First-principles data

When Ta<sub>2</sub>O<sub>5</sub> (space group Pmmn) (under biaxial strain of +1% in the (100) plane) is calculated with PBE, the energy relative to the unstrained cell is 2.665 meV/atom and the mean in-plane stress, positive in tension is 3.169 GPa.
When AgNO<sub>3</sub> (space group R-3c) is calculated with LDA, the electron effective mass is 1.81 m_e.
We ran LDA on Ti2CS2 (space group I4/mmm) (remark: doubtful: it relaxed to a cell whose proportions differ from the given one's by over 8%) and found that its volume is 16.0 Å³/atom.
We ran PBEsol on InGaN<sub>2</sub> (space group P3m1) (under biaxial strain of +3% in the (11-20) plane) and found that its strain normal to the (11-20) plane is -2.054 %.
When W<sub>5</sub>Mo<sub>2</sub>C<sub>7</sub> (space group Cm) (+1.2% [001] uniaxial strain) is calculated with r2SCAN, the density of states within about 0.4 eV of the Fermi level is 0.159 states/eV per atom, the energy relative to the unstrained cell is 3.160 meV/atom and the uniaxial stress, positive in tension is 7.903 GPa.
We ran LDA on Na<sub>2</sub>ScBiSb (space group P4/nmm) (under an applied pressure of 1.5 GPa) and found that its density of states within about 0.2 eV of the Fermi level is 0.847 states/eV per atom.
When Ti<sub>3</sub>MoCo<sub>2</sub> (space group Fmm2) (+3% axial strain along [100] at fixed cross-section) is calculated with EAM (force field) (remark: doubtful: it relaxed to a cell whose proportions differ from the given one's by over 8%), the energy relative to the unstrained cell is 8.569 meV/atom and the uniaxial stress, positive in tension is 5.805 GPa.
When PbGe<sub>2</sub>SiO<sub>8</sub> (space group P2) is calculated with SevenNet-l3i5 (machine-learned potential), the shear modulus (Hill average) is 65.22 GPa, the Young's modulus (Hill average) is 173.3 GPa, the Poisson's ratio (Hill average) is 0.329, the longitudinal speed of sound in a polycrystal is 6.093 km/s, the transverse speed of sound in a polycrystal is 3.079 km/s and the elastic Debye temperature is 473.4 K.
We ran SevenNet-0 (machine-learned potential) on LaTaO<sub>4</sub> (space group P-4m2) (lattice fixed to that of YTaO<sub>4</sub>) (remark: doubtful) and found that its lowest optical phonon at the zone centre (negative if imaginary) is -76.11 cm⁻¹.
When CaGa2HfO6 (space group R-3) (at 3 GPa) is calculated with r2SCAN, the calculated smallest direct gap is 4.635 eV.
We ran CHGNet 0.3.0+D3(BJ) (machine-learned potential) on PI3 (space group R-3) (at 2 GPa) and found that its volume is 32.6 Å³/atom.
We ran PBEsol on cubic BaTiO3 (space group Pm-3m) (started as Pm-3m) and found that its volume is 12.5 Å³/atom. In the lab, BaTiO3 (Pm-3m) shows a volume of 12.86 Å³/atom (diffraction).
When CoNi<sub>2</sub>Al<sub>3</sub> (space group P4/mmm) is calculated with PBEsol, the volume is 11.6 Å³/atom.
We ran MS2 on AgBi<sub>2</sub>S<sub>3</sub>Br (space group P2<sub>1</sub>/m) (-1.2% [100] uniaxial strain) and found that its hole mass (harmonic mean over directions) is 0.640 m_e.
We ran PBE on Cd3HgS3Se (space group Pm) and found that its volume is 26.7 Å³/atom.
We ran PBE+D4 on In<sub>2</sub>Ga<sub>2</sub>SSe<sub>3</sub> (space group P3m1) (under biaxial strain of +2% in the (0001) plane) and found that its energy relative to the unstrained cell is 5.018 meV/atom and its mean in-plane stress, positive in tension is 1.635 GPa.
When Rh<sub>2</sub>Cu (space group I4/mcm) is calculated with LDA, the density of states within about 0.2 eV of the Fermi level is 1.827 states/eV per atom, the spin polarisation near the Fermi level is 5.81 % and the largest spin moment on one atom is 0.584 μB.
We ran r2SCAN on HfTiN (space group Pmn21) (-0.8% uniaxial strain along [010]) and found that its lattice constant a is 3.143 Å, its lattice constant b is 5.145 Å, its lattice constant c is 5.120 Å, its density is 9.642 g/cm³, its mean distance to the nearest neighbour is 2.135 Å and its shortest distance from N to its first shell of neighbours is 2.101 Å.
We ran PBEsol on Ag2TaNbO6 (space group R3) (+1.6% biaxial strain in the (11-20) plane) and found that its energy relative to the unstrained cell is 4.024 meV/atom and its mean in-plane stress, positive in tension is 3.321 GPa.
When TiSiO<sub>4</sub> (space group P2) is calculated with PBEsol (remark: doubtful), the electron effective mass is 5.63 m_e.
When CaF2-type CoSi<sub>2</sub> (under biaxial strain of +1.6% in the (001) plane) is calculated with PBEsol (remark: without LO-TO splitting), the highest zone-center phonon is 359 cm-1.
We ran PBE+D3(BJ) on GeSn<sub>5</sub>N<sub>8</sub> (space group Pm) (remark: without LO-TO splitting) and found that its highest zone-center phonon is 776 cm-1.
We ran PBE on ScBi2FeO6 (space group R3) (-0.5% biaxial strain in the (0001) plane) and found that its volume is 13.5 Å³/atom.
When Rb<sub>2</sub>PbSeSO<sub>6</sub> (space group R-3m) is calculated with PBEsol, the calculated band gap is 3.09 eV.